Computed values

PBEsol run on (010)-oriented Nb2TaN3 surface (space group Cm), 7.3 Å film finished: surface energy per unit area = 3.29 J/m²
GLLB-SC run on WS2 (space group P6_3/mmc), ultrathin sheet, 1 layer finished: theoretical lowest direct bandgap = 2.570 eV [expt.: WS2 (P63/mmc): smallest direct gap 1.97 eV (roughly, as the A exciton's energy, at an unstated temperature, by spectroscopic ellipsometry, on exfoliated multilayer flakes)]